[SevenNet-0 (machine-learned potential)] MnCaS2 [R3m, No. 160] (remark: not the ground state): volume per atom = 26.6 A^3/atom
[DFT-PBEsol] Al2PAs [Cm]: volumetric mass density = 3.065 g/cc, avg. NN distance rNN = 2.392 Å, unit-cell edge length a = 13.07 Å, length of lattice vector b = 3.944 Å, c-axis lattice parameter = 6.825 Å, ∠(a, c) of the conventional cell = 100.1 degrees
[DFT-PBEsol] hcp technetium, P = 5 GPa: volume change = -1.458 %
[BLYP] Rb3ScCl6 [Fm-3m]: volume per atom = 35.3 A^3/atom; vs experiment: volume 30.52 Å³/atom (293 K, diffraction)